1. rhombohedral ZrAl2CaO6 (R32, No. 155), 4.5 GPa: GGA-PBEsol volume 10 Å³ per atom
2. orthorhombic ZnSiPSb (Pmm2, No. 25): GGA-PBEsol mean Fermi velocity 3.062 10⁵ m/s
3. hexagonal TaInC2 (P6_3mc, No. 186), with the lattice vectors of InVC2: GGA-PBE calculated smallest direct gap 1.144 eV
4. trigonal MgPbSeTe (P3m1, No. 156), 1.5 GPa: GGA-PBEsol hole mass (harmonic mean over directions) 0.425 m_e
5. wurtzite CdS (P6_3mc, No. 186): LDA hole mass (harmonic mean over directions) 0.284 m_e [experiment: hole mass = 0.8 m_e (300 K)]
6. tetragonal VN (P4/nmm, No. 129): GGA-PBE volume 9 Å³ per atom [experiment: VN (Fm-3m): volume = 8.82 Å³/atom (293 K, diffraction)]
7. Ti4CN3 (Cmmm): r²SCAN lattice constant a 6.033 Å, lattice constant b 8.526 Å, lattice constant c 3.010 Å, density 5.266 g/cm³, mean distance to the nearest neighbour 2.121 Å
8. ZnCd3Te4 (P-43m): GGA-PBE mean electron effective mass 0.06 electron masses